Computed values

With PBEsol, we obtain for beta-cristobalite SiO$_{2}$ (I$\bar{4}$2d) a C44 of 19.69 GPa, a polycrystalline longitudinal elastic wave velocity v$_{l}$ of 5.227 km/s, a transverse acoustic velocity v$_{T}$ in polycrystalline form of 3.611 km/s and a θ$_{D}$ from the mean sound velocity of 470.9 K. Measurements on SiO2 (amorphous) find a longitudinal speed of sound of 5900 m/s (silica glass) and a transverse speed of sound of 3.75 km/s (approximate). Measurements on SiO2 (quartz, P3121) find a Debye temperature of 560 K (single crystal, low-temperature limit).

With r²SCAN, we obtain for Mn at the Al position in PdAl$_{2}$ (Fm$\bar{3}$m) (on 1 of 32 sublattice sites) a spin polarisation near the Fermi level of -0.79 %, a total spin moment per cell of 4.225 μ_B and a maximum local spin moment of 4.193 μ_B.

With r²SCAN, we obtain for a neutral missing Hg atom (next to 3 S and 1 Se) in CdHgSSe (P3m1) (periodic cell with 36 atoms) a calculated largest gap near E$_{F}$ of 0.509 eV and a calculated E$_{LUMO}$ − E$_{HOMO}$ of 0.000 eV.

Calculations on CoPd (P3m1) with PBEsol yield a DOS within ~0.4 eV of E$_{F}$ of 1.025 states/eV per atom, a spin polarisation near the Fermi level of -62.47 % and a maximum local spin moment of 1.986 μ_B. As measured, CoPd (phase not stated) has an ordered moment of 2 μB (for Co, neutron diffraction).

Calculations on hcp In with LDA yield a mean atomic volume of 25 A^3/atom. In experiments on In (I4/mmm), the volume is 26.02 Å³/atom (diffraction).

Calculations on the Ca$_{5}$AuZn$_{4}$(110) surface (P4/mmm) (7.6 Å slab) with r2SCAN+D3(BJ)-ATM yield a surface energy σ of 0.9 J m-2.

Calculations on a neutral missing Ga atom in GaS (Pnnm) (supercell of 64 atoms, under sulfur-rich conditions) with r2SCAN+rVV10 (remark: doubtful: it relaxed to a cell whose proportions differ from the given one's by over 8%) yield a formation energy of 2.2 eV.

With PBEsol, we obtain for the Nb$_{3}$Au$_{2}$(110) surface (I4/mmm) (7.2 Å slab) a work function φ of 4.7 eV.

With r2SCAN+D3(BJ), we obtain for Mo$_{2}$TiWSe$_{7}$S (P1) (mid pair) a unit-cell edge length a of 6.627 Å, a unit-cell parameter b of 6.659 Å, a c of 13.23 Å and a minimum distance between the two sulfur atoms of 3.890 Å.

With PBEsol, we obtain for the (110) surface of Sc5PtAu4 (P4/mmm) (4.7 Å film) a surface energy σ of 1.3 J m-2.

Calculations on the tetragonal CsO$_{2}$(001) surface (17.9 Å slab) with r²SCAN yield a mean nearest-neighbor separation of 1.873 Å, a film thickness (nucleus to nucleus) of 15.75 Å and a shortest interatomic contact of 1.342 Å.

Calculations on P at the Te position in Sb$_{3}$Te$_{2}$ (R$\bar{3}$m) (on 1 of 26 sublattice sites) with r²SCAN yield a unit-cell edge length a of 4.230 Å, a c of 30.84 Å, an average bond length at the dopant site (6 nearest neighbors) of 3.169 Å and a change in average atomic volume of -1.039 %.

With r2SCAN+rVV10, we obtain for Cd at the Fe position (site 2 of 2) in 6H-BaFeO$_{3}$ (on 1 of 6 sublattice sites) a ΔE$_{sub}$ of 2.8 eV.

With r²SCAN, we obtain for Bi substituting for Al in Ta3AlC2 (P63/mmc) (1 in 8) a DOS within ~0.4 eV of E$_{F}$ of 0.249 states/eV per atom.

With LDA, we obtain for Bi at the Se position (site 1 of 3) in Cu$_{3}$SbSe$_{4}$ (Pmn2$_{1}$) (on 1 of 16 sublattice sites) (remark: doubtful: it includes the strain energy of another functional's geometry) a ΔE$_{sub}$ of 1.0 eV.

With r2SCAN+rVV10, we obtain for a sheet of FeTa2S6 (C2/m) (1 layer) a cleavage energy E$_{cl}$ of 0.3 J m-2.

Calculations on In at the Pb position in PbClBr (Pnma) (on 1 of 8 sublattice sites) with r2SCAN+rVV10 yield a total spin moment per cell of 1 μ_B and a maximum local spin moment of 0.389 μ_B.

With r2SCAN+D3(BJ), we obtain for a two-dimensional (2D) nanosheet of ZrTeS$_{4}$ (P2/m) (1L nanosheet) a heat of formation of -0.9 eV per atom.

Calculations on Ti$_{2}$NiAl$_{3}$ (P6$_{3}$/mmc) with EAM (force field) (remark: doubtful: it relaxed to a cell whose proportions differ from the given one's by over 8%) yield a K$_{0}$ of 89 GPa.

Calculations on N substituting for S in Pd3Sn2S2 (I213) (1 in 8) with PET-MAD-S 1.6 (machine-learned potential) yield a ΔE$_{sub}$ of 2.1 eV.

Calculations on a neutral Ga-on-Pt antisite in LaPtGaN (P4/nmm) (32-site supercell, all Δμ = 0 relative to the elemental phases) with PET-MAD-S 1.6 (machine-learned potential) yield a formation energy of 1.1 eV.

Calculations on the (11-20) surface of CsCaInBr6 (P312) (10.8 Å film) with r²SCAN yield an ionization potential of 6.9 eV.

Calculations on the V$_{4}$MnAl(110) surface (P4/mmm) (8.4 Å slab) with HSE06 yield a calculated bandgap energy of 0.0 eV.

With HISS, we obtain for cubic Zn$_{3}$N$_{2}$ a calculated largest gap near E$_{F}$ of 1.703 eV and a calculated E$_{LUMO}$ − E$_{HOMO}$ of 1.703 eV. Measurements on Zn3N2 (cubic anti-bixbyite, Ia-3) find an optical gap of 1.32 eV (film, optical transmittance and reflectance).

With PBEsol, we obtain for Fe at the Rh position in C15 LaRh$_{2}$ (Fd$\bar{3}$m) (on 1 of 16 sublattice sites) (remark: doubtful) a DOS within ~0.4 eV of E$_{F}$ of 0.685 states/eV per atom.

With vdW-DF-cx, we obtain for the TiNbRu$_{3}$Al(010) surface (Amm2) (4.3 Å slab) a work function φ of 4.4 eV.

With r2SCAN+rVV10, we obtain for a neutral Si-on-Ni antisite in orthorhombic TiNiSi (Pnma) (24-atom cell) a DOS within ~0.4 eV of E$_{F}$ of 0.536 states/eV per atom.

With PBEsol+DMFT, we obtain for the (010) surface of MnFe3Co2 (Cmmm) (6.0 Å film) a maximum long-time d-shell magnetic moment in the paramagnetic phase of 2.453 μ_B and a largest instantaneous d-shell moment m$_{inst}$ of 2.935 μ_B.

Calculations on the LaYInGa(110) surface (F$\bar{4}$3m) (5.3 Å slab) with HSE06 yield a DOS within ~0.2 eV of E$_{F}$ of 0.821 states/eV per atom.

With optB88-vdW, we obtain for a neutral missing Ru atom in Sr$_{2}$RuGa$_{3}$ (P6$_{3}$/mmc) (36-site supercell, all Δμ = 0 relative to the elemental phases) (remark: doubtful: it includes the strain energy of another functional's geometry) a formation energy of 1.5 eV.

Calculations on a neutral Ir-on-Ge antisite (4-fold site) in La$_{2}$Ir$_{4}$RhGe$_{3}$ (P$\bar{4}$m2) (30-site supercell, all Δμ = 0 relative to the elemental phases) with r²SCAN yield a formation energy of 1.5 eV.

With HSE06, we obtain for a neutral W-on-Al antisite (site 2 of 3) in WAl$_{3}$ (Pmm2) (supercell of 32 atoms, under tungsten-rich conditions) (remark: doubtful: it includes the strain energy of another functional's geometry) a formation energy of 0.6 eV.